First-principles data

Within BEEF-vdW, on RPBE's structures, the (010) surface of η2-CuAl in C2/m is found to have an E$_{ads}$(S) from BEEF-vdW of -1.95 eV. Within an optimally tuned hybrid (PBE-based), monoclinic Ga$_2$Ag$_2$Te$_3$Se in C2, monoclinic is found to have a tuned SR EXX fraction of 30.1 % and a quadratic spread of the Wannier function used to tune the functional of 3.20 Å². A dilute Ir solute in Mn3Co8Si5 in Pm-3m was studied in DFT (r2SCAN), where its enthalpy of dissolution per Ir atom equals -0.60 eV, its enthalpy of solution of Ir at saturation equals 0.48 eV and its ΔV$_{rel}$(Ir) equals 6.3 Å³. Within DFT (r2SCAN), orthorhombic Cu$_2$BaTe$_2$ (210) in Pnma, orthorhombic is found to have an ionization energy of 4.16 eV. Within r2SCANh, tetragonal Al$_{23}$In$_8$BP$_{32}$ in P-42m, tetragonal is found to have a cell volume per atom of 21.3 Å³/atom. Within DFT (r2SCAN), the P$_{i}$ defect in hexagonal GaTi$_2$Zr$_2$C$_3$ in P6$_3$/mmc, hexagonal is found to have a relaxation volume Ω$_{rel}$ of an interstitial phosphorus atom of 4.9 Å³ and a change in the cell's net magnetic moment due to a single phosphorus interstitial of 0.00 Bohr magnetons. AlTi$_2$N MAX phase (10-10) was studied in the study of adsorption in HSE06+D4 (starting from r2SCAN's structures), where its HSE06+D4 adsorption energy of hydrogen equals -0.95 eV, its energy of adsorption of OH from the D4-corrected HSE06 hybrid functional equals -1.94 eV and its E$_{ads}$(H) − E$_{ads}$(OH) (HSE06+D4) equals 0.99 eV. Within r2SCAN+rVV10, orthorhombic V$_3$NbC$_2$ (031) in Imma, orthorhombic is found to have a work function of 4.25 eV. In experiments on SnMnPd2 (Fm-3m), the volume is 16.25 Å³/atom (diffraction). cubic SnMnPd$_2$ in Fm-3m, cubic was studied in DFT (r2SCAN), where its cell volume per atom equals 16.4 Å³/atom. The (100) surface of Ba2Pt5Ge3 in Ibam was studied in RPBE (remark: on (100), next to Ba and Pt), where its dissociation barrier of adsorbed O$_2$ (RPBE) equals 0.387 eV, its dissociative chemisorption energy of O$_2$ with fragments on neighbouring sites at the RPBE level equals -4.24 eV and its O$_2$ dissociation TS energy (RPBE) equals -2.04 eV. tetragonal Ta$_8$Y$_7$LaSr$_{16}$O$_{48}$ in I4/m, tetragonal was studied in r2SCAN with spin-orbit coupling, where its spin splitting at the top of the valence band with the r2SCAN meta-GGA equals 0.000 meV, its r2SCAN k-linear spin-splitting coefficient at the VBM equals 0.00 eV Å, its Rashba character of the spin texture around the valence band maximum in r²SCAN equals 0.00 %, its CBM spin splitting (r2SCAN) equals 0.000 meV and its linear spin-splitting coefficient at the conduction band minimum (r2SCAN) equals 0.00 eV Å. Within DFT (r2SCAN), monoclinic Al$_3$Pt$_2$Ca in C2/m, monoclinic is found to have a cell volume per atom of 18.2 Å³/atom.